Simulation summary

Sc4ZnN3 (#194), yttrium-on-scandium substitution (6-fold site), 4.17% Y; hybrid DFT (HSE06); density of states N(E) averaged over approximately EF ± 0.4 eV 0.279 states/eV per atom
Y6Rh5Cu (Cmmm), (010) surface, 14.3 Å film; HISS; work function 3.40 eV
YHg3 (#194); TM; density of states N(E) averaged over approximately EF ± 0.2 eV 0.476 states/eV per atom
MgSi2O5 (Cmcm); MS0 (remark: doubtful: it includes the strain energy of another functional's geometry); E_form -2.74 eV/atom
4H(a)-TaSe2, palladium-on-tantalum substitution (site 1 of 3), 1 in 16; TM (remark: doubtful: the cells may differ in a second way, such as a distortion that only some of them made, so their differences needn't come from the stated change); density of states N(E) averaged over approximately EF ± 0.4 eV 0.540 states/eV per atom
SrCa4S5 (C2/m), (110) surface, 11.4 Å film; r2SCAN+D3(BJ); valence band maximum below the vacuum level 4.73 eV
MgTe2 (#58); hybrid DFT (HSE06); V/N 30.3 Å^3/atom [experimental value: MgTe2 (Pa-3): volume = 28.89 Å³/atom (diffraction)]
Ca2PdZn4Si3 (#115), aluminum-on-zinc substitution (site 1 of 3), 1 in 12; EV93; density of states N(E) averaged over approximately EF ± 0.4 eV 0.298 states/eV per atom
(110) VMo surface (#221), 12.9 Å film; hybrid DFT (HSE06) (remark: doubtful: it includes the strain energy of another functional's geometry); specific surface energy 3.08 J/m2
Mg2ZnCdTe4 (#82); DFT (r2SCAN); calculated electronic band gap 2.24 eV
BaAl4O7 (C2/c); MACE-MPA-0 (machine-learned potential); bulk modulus B0 95 GPa
CdBe2HgTe4 (#121); WC (remark: doubtful: it includes the strain energy of another functional's geometry); energy relative to the composition-weighted average of CdHg3Te4 and CdBe3Te4 in their I-42m forms 30.02 meV/atom
θ-MnN (#139), vanadium-on-manganese substitution, 1 in 16; MACE-MPA-0 (machine-learned potential); ΔE_sub -1.25 eV
Mg4Rh2PtAu (R-3m), (10-10) surface, 3.8 Å film; r2SCAN+SOC (remark: doubtful); density of states N(E) averaged over approximately EF ± 0.2 eV 0.472 states/eV per atom
Y2CuAs2 (#194); LDA (VWN) (remark: doubtful); density of states N(E) averaged over approximately EF ± 0.2 eV 0.356 states/eV per atom
MgRhIn2 (Cmcm), (001) surface, 8.4 Å film; hybrid DFT (HSE06); calculated electronic band gap 0.00 eV
Ta2NbW4 (Cm), neutral W vacancy (site 3 of 4), 28-atom cell, from the pure elements; PET-OMAD-S (machine-learned potential); defect formation enthalpy ΔHf 3.89 eV
(010) NiCu5Al6 surface (#65), 18.5 Å film; v2-sregTM (remark: doubtful: the k-mesh, or the interpolation on it, may be too coarse); work function 4.66 eV
(100) CaRhGa3 surface (#107), 8.4 Å film; hybrid DFT (HSE06) (remark: doubtful: it includes the strain energy of another functional's geometry); specific surface energy 0.90 J/m2
MgSc6SnN8 (P-42m), neutral N vacancy (next to 1 Mg and 3 Sc), 32-atom cell, from the pure elements; hybrid DFT (HSE06); defect formation enthalpy ΔHf 3.95 eV
HgZn2Te3 (#44); DFT-PBEsol; E_form -0.31 eV/atom
Sc3Zr (C2/m), neutral N interstitial, 32-atom cell, Sc-rich; DFT (r2SCAN); defect formation enthalpy ΔHf -4.04 eV
(11-20) Sc4PdZnGa2 surface (#166), 4.7 Å film; DFT (r2SCAN); density of states N(E) averaged over approximately EF ± 0.2 eV 0.794 states/eV per atom
MnHfF6 (#225), neutral antisite manganese on the hafnium sublattice, 32-atom cell; DFT (LDA); calculated E_gap (HOMO-LUMO) 0.292 eV